First-principles data

Task: estimate the GFN1-xTB (tight binding) result for InGaPAs (R3m) (-2.4% biaxial strain in the (0001) plane).
Answer: volume per atom 24 Å³ per atom

Task: estimate the PBEsol result for monoclinic RuCo₂NiSi₈ (Cm) (8 GPa).
Answer: volume per atom 13 Å³ per atom

Q: What does MACE-MPA-0 (machine-learned potential) give for GePb3C3Sn (Pm) (+2% biaxial strain in the (100) plane)?
A: The volume per atom is 22 Å³ per atom.

Task: estimate the vdW-DF result for tetragonal HfTiS₄ (P4̄m2).
Answer: volume per atom 20 Å³ per atom

Q: What does PBEsol give for monoclinic Na₆BiSbO₈ (P2)?
A: The volume per atom is 13 Å³ per atom.

Q: What does r2SCAN+rVV10 give for CdSnSe2 (P4mm)?
A: The volume per atom is 27 Å³ per atom.

Q: What does optB88-vdW give for rock-salt KBr (Fm-3m)?
A: The volume per atom is 35 Å³ per atom.
Experimentally, KBr (Fm-3m) has a volume of 35.94 Å³/atom (diffraction).

Task: estimate the PET-OMAD-S (machine-learned potential) result for trigonal WMo₂ (P3̄m1) (-2.4% [0001] uniaxial strain).
Answer: volume per atom 15 Å³ per atom

Q: What does PET-OMAD-S (machine-learned potential) give for tetragonal Sr₃HfTiO₇ (I4mm)?
A: The volume per atom is 14 Å³ per atom.

Q: What does MACE-MPA-0 (machine-learned potential) give for rhombohedral CaAl₂ZrO₆ (R32)?
A: The volume per atom is 10 Å³ per atom.

Task: estimate the PBEsol result for layered hexagonal AlN (P63/mmc) (+1.5% biaxial strain in the (10-10) plane).
Answer: volume per atom 10 Å³ per atom
As measured, unstrained AlN (P63mc) has a volume of 10.43 Å³/atom (diffraction).

Q: What does EAM (force field) give for orthorhombic W₄Mo₃ (Fmmm) (under biaxial strain of +0.5% in the (001) plane)?
A: The volume per atom is 16 Å³ per atom.

Task: estimate the PBE result for ScInAlN3 (Imm2) (-1.5% uniaxial strain along [001]).
Answer: volume per atom 11 Å³ per atom

Q: What does PBEsol give for monoclinic MgZnO₂ (C2/m)?
A: The volume per atom is 10 Å³ per atom.

Q: What does PBEsol give for orthorhombic Nb₂W₃ (Fmmm) (under biaxial strain of +1.5% in the (001) plane)?
A: The volume per atom is 17 Å³ per atom.

Q: What does r²SCAN give for cubic perovskite calcium hafnate (9 GPa)?
A: The volume per atom is 13 Å³ per atom.

Task: estimate the MACE-MPA-0 (machine-learned potential) result for trigonal SnO₂ (tin dioxide) (P3₁21).
Answer: volume per atom 19 Å³ per atom
Measurements on SnO2 (P42/mnm) find a volume of 11.92 Å³/atom (diffraction).

Task: estimate the r²SCAN result for Al2PAs (P-4m2).
Answer: volume per atom 22 Å³ per atom

Q: What does r²SCAN give for KCl (potassium chloride) (1 GPa)?
A: The volume per atom is 30 Å³ per atom.
In experiments on KCl (Fm-3m) at ambient pressure, the volume is 31.08 Å³/atom (298 K, diffraction).

Task: estimate the PET-MAD-S 1.6 (machine-learned potential) result for hexagonal TiN (titanium nitride) (P6₃/mmc).
Answer: volume per atom 10 Å³ per atom
In the lab, TiN (Fm-3m) shows a volume of 9.49 Å³/atom (diffraction).

Q: What does rigid-ion Morse (force field) give for cubic SrTiO₃ (strontium titanate) (Pm3̄m) (20 GPa)?
A: The volume per atom is 11 Å³ per atom.
In experiments on SrTiO3 (Pm-3m) at ambient pressure, the volume is 11.91 Å³/atom (diffraction).

Task: estimate the PBE result for tetragonal Ta₃GeO₈ (I4̄2m).
Answer: volume per atom 12 Å³ per atom

Q: What does GFN1-xTB (tight binding) give for trigonal Sn₇Ge₂Si₇ (P3m1) (1 GPa)?
A: The volume per atom is 26 Å³ per atom.

Q: What does PBEsol give for tetragonal Fe₆GaIn (P4/mmm) (10 GPa)?
A: The volume per atom is 12 Å³ per atom.

Task: estimate the PET-OMat-S (machine-learned potential) result for elpasolite CLLC (3 GPa).
Answer: volume per atom 28 Å³ per atom

Task: estimate the r²SCAN result for tetragonal Na₃NbO₈ (I4̄2m).
Answer: volume per atom 12 Å³ per atom

Task: estimate the CHGNet 0.3.0 (machine-learned potential) result for Ru2Co2NiSi10 (R3m) (+3% biaxial strain in the (0001) plane).
Answer: volume per atom 14 Å³ per atom

Task: estimate the PBEsol result for rock-salt titanium carbide (under biaxial strain of +3% in the (111) plane).
Answer: volume per atom 10 Å³ per atom
In the lab, unstrained TiC (Fm-3m) shows a volume of 10.13 Å³/atom (diffraction).

Q: What does PBE+D3(BJ) give for cubic LiI (lithium iodide) (Fm3̄m)?
A: The volume per atom is 25 Å³ per atom.
In experiments on it, the volume is 27.00 Å³/atom (diffraction).

Task: estimate the LDA result for cubic LuGe₂TaO₆ (Fm3̄m).
Answer: volume per atom 13 Å³ per atom

Task: estimate the PBE result for Ni (nickel).
Answer: volume per atom 11 Å³ per atom
Experimentally, Ni (Fm-3m) has a volume of 10.94 Å³/atom (diffraction).

Q: What does PBE give for BaSrHf2O6 (P4/mmm) (-0.5% uniaxial strain along [001])?
A: The volume per atom is 14 Å³ per atom.